DFT results

MgZn2S3 [P3m1] by WC (remark: doubtful: it includes the strain energy of another functional's geometry) => ΔHf -1.02 eV per atom
hexagonal Se1 Te1 Zr1 [P-6m2, #187] by MS2 (remark: doubtful: it includes the strain energy of another functional's geometry) => ΔHf -1.04 eV per atom
orthorhombic ordered Si0.5Sn0.5 [C222, #21] by revTPSS (remark: doubtful: it includes the strain energy of another functional's geometry) => ΔHf 0.18 eV per atom
MoPt2-type VPt2 by vdW-DF (remark: doubtful: it includes the strain energy of another functional's geometry) => ΔHf -0.48 eV per atom; vs expt.: formation enthalpy -111.6 kJ/mol (direct synthesis calorimetry at 1473 K)